Simulation summary

Within MACE-MPA-0 (machine-learned potential), MgCuZn$_{4}$O$_{6}$ (P3m1) ((0001)-plane biaxial strain: -3%) is found to have a cell volume per atom of 11.9 A^3/atom. Cd$_{2}$AsCl (P3m1) (uniaxially strained by -2% along [0001]) was studied in PW91, where its cell volume per atom equals 30.6 A^3/atom. LaHfPt$_{2}$ (Amm2) was studied in PET-OMAD-S (machine-learned potential), where its cell volume per atom equals 21.3 A^3/atom. Within GFN1-xTB (tight binding), graphite (C) (P6$_{3}$/mmc) is found to have a cell volume per atom of 8.5 A^3/atom. In the lab, it shows a volume of 8.82 Å³/atom (diffraction). Within DFT (PBE), KNaTa$_{2}$O$_{6}$ (P4/mmm) ((110)-plane biaxial strain: -2.4%) is found to have a cell volume per atom of 12.4 A^3/atom. Within MACE-MPA-0 (machine-learned potential), Mn$_{2}$Pt$_{3}$Ni$_{3}$ (P4mm) is found to have a cell volume per atom of 13.5 A^3/atom. Within DFT (PBE), MgLa2TiO6 (P21/c) (+3% uniaxial strain along [100]) is found to have a cell volume per atom of 12.6 A^3/atom. Measurements on unstrained MgLa2TiO6 (P21/c) find a volume of 12.10 Å³/atom (diffraction). Within rev-vdW-DF2, WV$_{3}$Se$_{6}$Te$_{2}$ (P3m1) is found to have a cell volume per atom of 21.4 A^3/atom.